First-principles data

We ran HLE17 on ordered Sn0.75Si0.25O2 (R-3, #148) and found that its calculated band-gap energy is 1.67 eV.
We ran r²SCAN+D3(BJ) on AsF4 (P1) (at 6 GPa) and found that its average volume per atom is 11.3 Å³ per atom.
When orthorhombic silicon(IV) sulfide (-2.25% uniaxial strain along [010]) is calculated with PBEsol+D3(BJ) (remark: doubtful: it relaxed to a cell whose proportions differ from the given one's by over 8%), the strain energy is 0.242 meV/atom and the uniaxial tensile stress (negative in compression) is -0.128 GPa.
We ran SevenNet-l3i5 (machine-learned potential) on Pb2ZnS3 (C2/m, #12) and found that its B0 is 34 GPa.
We ran BEEF-vdW on AuAgBr6 (R-3) and found that its average volume per atom is 31.2 Å³ per atom.
We ran PET-MAD-S 1.6 (machine-learned potential) on cobalt sulfoantimonide (P213, #198) and found that its average volume per atom is 16.6 Å³ per atom. In experiments on CoSbS (Pmn21), the volume is 17.15 Å³/atom (diffraction).
We ran r²SCAN+D3(BJ) on ordered HfS0.5Se0.5Te (P3m1, #156) and found that its calculated band-gap energy is 0.00 eV.
We ran HSE on LaMn2Ge2N (Cmmm) (-2% biaxial strain in the (001) plane) and found that its calculated band-gap energy is 0.00 eV.
We ran r²SCAN on CaZrB4 (P6/mmm, #191) and found that its E_f is -0.65 eV/atom.
When Cd6Te5S (I222, #23) is calculated with GGA-PBEsol, the E_f is -0.33 eV/atom.
We ran PET-MAD-S 1.6 (machine-learned potential) on HgGa4Bi4Se (R3m, #160) and found that its lowest optical phonon frequency at Γ (imaginary shown as negative) is 19.42 cm-1.
We ran GGA-PBEsol on Ti2TaN3 (I4/mmm, #139) and found that its c33 is 693.8 GPa, its c44 is 140.4 GPa, its Poisson's ratio (Hill) is 0.255, its longitudinal wave velocity of the polycrystalline aggregate is 7.908 km s⁻¹, its transverse wave speed cT in a polycrystalline solid is 4.533 km s⁻¹ and its θD from elastic constants is 701.5 K.
We ran HSE on Os2N (P63/mmc) and found that its lowest optical phonon frequency at Γ (imaginary shown as negative) is 32.14 cm-1.
We ran GGA-PBEsol on Ti3Zn2Ga (P-3m1, #164) and found that its E_f is -0.30 eV/atom.
We ran PET-OMat-S (machine-learned potential) on B5P3AsSb (R3m) (remark: without LO-TO splitting) and found that its ω_max(Γ) is 779 cm-1.
We ran r²SCAN on ordered HgS0.2Se0.2Te0.6 (R3m, #160) (-2% uniaxial strain along [0001]) and found that its average volume per atom is 32.1 Å³ per atom.